{"compound": "monoclinic Al₂SiTe", "space_group": "C2/m, #12", "method": "r2SCAN+rVV10", "bulk elastic modulus [GPa]": 37}
{"compound": "orthorhombic LaNi₂Al₅", "space_group": "Immm, #71", "method": "r²SCAN", "bulk elastic modulus [GPa]": 102}
{"compound": "orthorhombic VFeP", "space_group": "Pnma, #62", "method": "r²SCAN", "bulk elastic modulus [GPa]": 226}
{"compound": "rhombohedral TaSe", "space_group": "R-3m, #166", "method": "r2SCAN+D4", "bulk elastic modulus [GPa]": 53}
{"compound": "orthorhombic Y₂Mg₃In₃", "space_group": "Pmmm, #47", "method": "r²SCAN", "bulk elastic modulus [GPa]": 55}
{"compound": "B2 ScMg", "method": "r²SCAN", "bulk elastic modulus [GPa]": 52}
{"compound": "bixbyite In2O3", "space_group": "Ia-3", "method": "r²SCAN", "bulk elastic modulus [GPa]": 169, "observed": "bulk modulus 192.7 GPa (cubic bixbyite, single crystal)"}
{"compound": "orthorhombic lithium trisilicate", "space_group": "Pbcm, #57", "method": "r²SCAN", "bulk elastic modulus [GPa]": 75}
{"compound": "rhombohedral CdSnBiSb", "space_group": "R3m, #160", "method": "r2SCAN+rVV10", "bulk elastic modulus [GPa]": 40}
{"compound": "Ba3Zn2As4", "space_group": "C2/m", "method": "r2SCAN+rVV10", "bulk elastic modulus [GPa]": 47}
{"compound": "cubic strontium tin oxide", "space_group": "Pm-3m, #221", "method": "r²SCAN", "bulk elastic modulus [GPa]": 167}
{"compound": "KNb4O5F", "space_group": "P4/mmm", "method": "r²SCAN", "bulk elastic modulus [GPa]": 161}
{"compound": "RhPtZn3Sn2", "space_group": "P63/mmc", "method": "r²SCAN", "bulk elastic modulus [GPa]": 125}
{"compound": "tetragonal MgHgCd₂S₄", "space_group": "I-42m, #121", "method": "r²SCAN", "bulk elastic modulus [GPa]": 60}
{"compound": "monoclinic YSb₃Se₆", "space_group": "P2₁/m, #11", "method": "r2SCAN+rVV10", "bulk elastic modulus [GPa]": 32}
{"compound": "orthorhombic Sc₆Ni₂Sn", "space_group": "Immm, #71", "method": "r²SCAN", "bulk elastic modulus [GPa]": 79}
{"compound": "orthorhombic V₃TcB₄", "space_group": "Pmm2, #25", "method": "r²SCAN", "bulk elastic modulus [GPa]": 302}
{"compound": "trigonal CsNaAg₂Te₂", "space_group": "P-3m1, #164", "method": "r2SCAN+rVV10", "bulk elastic modulus [GPa]": 31}
{"compound": "rhombohedral Na₄Cu₃FeO₈", "space_group": "R-3m, #166", "method": "r²SCAN", "bulk elastic modulus [GPa]": 127}
{"compound": "Cs2Ag3In", "space_group": "Pmma", "method": "r²SCAN", "bulk elastic modulus [GPa]": 24}
{"compound": "Ti8C4N", "space_group": "R-3m", "method": "r²SCAN", "bulk elastic modulus [GPa]": 184}
{"compound": "tetragonal Ca₄LaTe₅", "space_group": "I4/mmm, #139", "method": "r²SCAN", "bulk elastic modulus [GPa]": 44}
{"compound": "monoclinic Na₂PtS₃", "space_group": "C2/m, #12", "method": "r2SCAN+rVV10", "bulk elastic modulus [GPa]": 58}
{"compound": "orthorhombic K₂SiN₂", "space_group": "Ibam, #72", "method": "r²SCAN", "bulk elastic modulus [GPa]": 47}
{"compound": "filled β-Mn-type Mo₃Pd₂N", "method": "r²SCAN", "bulk elastic modulus [GPa]": 287, "observed": "bulk modulus 333 GPa (cubic, 300 K, high-pressure powder XRD in diamond-anvil cell)"}
{"compound": "tetragonal Na₃Sn₅", "space_group": "I4/mmm, #139", "method": "r²SCAN", "bulk elastic modulus [GPa]": 38}
{"compound": "orthorhombic CaSc₄O₆", "space_group": "Cmcm, #63", "method": "r²SCAN", "bulk elastic modulus [GPa]": 162}
{"compound": "orthorhombic Y₅Ga₂Sb₂", "space_group": "Cmce, #64", "method": "r2SCAN+rVV10", "bulk elastic modulus [GPa]": 68}
{"compound": "hexagonal ZrNbHgC", "space_group": "P6₃mc, #186", "method": "r²SCAN", "bulk elastic modulus [GPa]": 147}
{"compound": "TaGa3", "space_group": "I4/mmm", "method": "r²SCAN", "bulk elastic modulus [GPa]": 144}
{"compound": "orthorhombic Cu₃SeBr₂", "space_group": "Imm2, #44", "method": "r²SCAN", "bulk elastic modulus [GPa]": 52}
{"compound": "trigonal TlNb₆Se₈", "space_group": "P-3, #147", "method": "r²SCAN", "bulk elastic modulus [GPa]": 85}